[HSE12s] BaCa2NP in P4/mmm, at 1.5 GPa: volume = 24 Å³/atom
[PET-MAD-S 1.6 (machine-learned potential)] TaNb2MoW12 in Fmmm, no. 69, at 8 GPa: volume = 16 Å³/atom
[PBEsol+D3] Cu3TeS3F in R3m, no. 160: volume = 18 Å³/atom
[r2SCAN+rVV10] simple cubic silicon, initial structure: R-3m: volume = 16 Å³/atom [experimental value: Si (Fd-3m): volume = 20.02 Å³/atom (diffraction)]
[DFT-PBEsol] Hg3Zn3Se4Te2 in P3m1, -4.5% uniaxial strain along [0001]: volume = 27 Å³/atom
[MACE-MPA-0 (machine-learned potential)] CoNiGe2Si2 in R3m, no. 160, at 7.5 GPa: volume = 14 Å³/atom
[r2SCAN+D4] C11H13ClN2O in P-1, +1% uniaxial strain along [100]: volume = 10 Å³/atom [experimental value: unstrained C11H13ClN2O (P-1): volume = 9.93 Å³/atom (296 K, diffraction)]
[MS1] Nb in Im-3m: volume = 18 Å³/atom [experimental value: volume = 17.98 Å³/atom (diffraction)]
[DFT-PBEsol] Mo8Ru in I4/mmm, no. 139: volume = 15 Å³/atom
[optPBE-vdW] ZnAl2SnN4 in I-42m: volume = 12 Å³/atom
[DFT-PBEsol] Rh6PdCu in C2/m, no. 12: volume = 13 Å³/atom
[r2SCAN+SOC] Zr5WZn2 in I4/mmm, no. 139, (110) plane strained biaxially by -3%: volume = 19 Å³/atom
[MACE-MPA-0 (machine-learned potential)] TiMn2Cd in P4/mmm: volume = 16 Å³/atom
[optPBE-vdW] ScIr2Ga4 in R-3m, no. 166: volume = 17 Å³/atom
[DFT-r2SCAN] SrCrS2 in P4/nmm, no. 129: volume = 23 Å³/atom
[BEEF-vdW] W2TiMoS8 in P3m1, no. 156, (0001) plane strained biaxially by -0.8%: volume = 20 Å³/atom
[DFT-PBEsol] vanadium digermanide in I4/mmm, no. 139: volume = 14 Å³/atom
[DFT-PBEsol] Hg5Se4Te in R3m: volume = 30 Å³/atom
[HSE06+D3] SnGe2SSe5 in Cm, no. 8, (001) plane strained biaxially by +2.4%: volume = 25 Å³/atom
[DFT-PBEsol] Ti3Al in P63/mmc, +1.2% biaxial strain in the (10-10) plane: volume = 16 Å³/atom [experimental value: unstrained Ti3Al (P63/mmc): volume = 16.72 Å³/atom (300 K, diffraction)]
[rev-vdW-DF2] Sc2Si4O11 in P-1, no. 2, at 1.5 GPa: volume = 14 Å³/atom
[DFT (LDA)] Al2WO6 in P-31m: volume = 9 Å³/atom
[r2SCAN+D3(BJ)] TiSn2NbSe8 in P3m1, no. 156: volume = 24 Å³/atom
[DFT-r2SCAN] Y3PtCd2 in P-3m1: volume = 24 Å³/atom
[DFT-PBEsol] Pb3Hg2S2Te3 in Cm, no. 8, +1.6% uniaxial strain parallel to [010]: volume = 29 Å³/atom
[DFT-HSE06] Ag4In3Sn3 in P2/c: volume = 24 Å³/atom
[r2SCAN+D3(BJ)] Ag2TeCl6 in R-3, no. 148, R-3 ordered phase, 67% dissimilar pairs: volume = 25 Å³/atom
[OFR2] L12 Ni3Sn: volume = 12 Å³/atom [experimental value: volume = 13.03 Å³/atom (diffraction)]
[DFT-PBEsol] BeZn3TeS3 in Ima2: volume = 20 Å³/atom
[DFT-PBEsol] aluminum oxide in C2/m, no. 12: volume = 9 Å³/atom [experimental value: Al2O3 (R-3c): volume = 8.50 Å³/atom (diffraction)]
[DFT-PBEsol] CrPt4Au3 in I4/mmm, no. 139: volume = 15 Å³/atom
[MACE-MPA-0 (machine-learned potential)] La2Ni3 in Cmce, no. 64, +1% uniaxial strain parallel to [001]: volume = 19 Å³/atom [experimental value: unstrained La2Ni3 (Cmce): volume = 19.68 Å³/atom (diffraction)]